Calculated properties

[PBE] Hf₂TiMoN₄ in R3m, (112̄0) biaxial strain, ε = +0.75%: cell volume per atom = 11 Å3/atom
[CHGNet 0.3.0+D3(BJ) (machine-learned potential)] BiSb₃Te₆ in R3m, (0001) biaxial strain, ε = -1.5%: cell volume per atom = 32 Å3/atom
[CHGNet 0.3.0 (machine-learned potential)] K4ZnP2 in R-3m, -0.5% biaxial strain in the (0001) plane: cell volume per atom = 34 Å3/atom; vs experiment: unstrained K4ZnP2 (R-3m): volume = 34.53 Å³/atom (diffraction)
[LDA] Heusler LaCu₂In, uniaxially strained by -4.5% along [111]: cell volume per atom = 19 Å3/atom; vs experiment: unstrained LaCu2In (Fm-3m): volume = 20.14 Å³/atom (diffraction)
[PET-OMAD-S (machine-learned potential)] Hf₃SnO₈ in P4̄m2: cell volume per atom = 11 Å3/atom
[PBEsol] La₃Al₃N₂O₆ in Cm, uniaxially strained by -2.4% along [001]: cell volume per atom = 15 Å3/atom
[PET-MAD-S 1.6 (machine-learned potential)] NaInTe2 in I4/mcm: cell volume per atom = 31 Å3/atom; vs experiment: volume = 31.53 Å³/atom (diffraction)
[r2SCAN] Sc₃In₂GaN₆ in R3: cell volume per atom = 14 Å3/atom